{"compound": "C₄₄H₃₀N₄", "space_group": "P1̄", "method": "r²SCAN+rVV10", "volume [A^3/atom]": 9.6}
{"compound": "LiPd₄HgP", "space_group": "P4/mmm", "method": "r2SCAN", "volume [A^3/atom]": 15.5}
{"compound": "CeCuCd", "space_group": "P-62m", "method": "r2SCAN", "volume [A^3/atom]": 22.5}
{"compound": "HgAlTeI", "space_group": "P3m1", "method": "r²SCAN+rVV10", "volume [A^3/atom]": 35.5}
{"compound": "Ba₆AsP₂S", "space_group": "P2₁/c", "method": "r²SCAN+rVV10", "volume [A^3/atom]": 38.3}
{"compound": "Y6SbP2Se3", "space_group": "C2/m", "method": "r2SCAN", "volume [A^3/atom]": 24.7}
{"compound": "MgPtSbO₆", "space_group": "P3̄1c", "method": "r2SCAN", "volume [A^3/atom]": 11.3}
{"compound": "MnRh3H4", "space_group": "Pm-3m", "method": "r2SCAN", "volume [A^3/atom]": 8.1}
{"compound": "La3PdGa10", "space_group": "Pmmm", "method": "r2SCAN", "volume [A^3/atom]": 21.0}
{"compound": "Ba₄Pt", "space_group": "P2/m", "method": "r²SCAN+rVV10", "volume [A^3/atom]": 52.4}
{"compound": "CH₅ClNO₃PZn", "space_group": "P2₁/c", "method": "r²SCAN+rVV10", "volume [A^3/atom]": 10.8, "experimental value": "volume = 11.09 Å³/atom (diffraction)"}
{"compound": "Ni₉Se₈", "space_group": "Fm3̄m", "method": "r2SCAN", "volume [A^3/atom]": 16.9}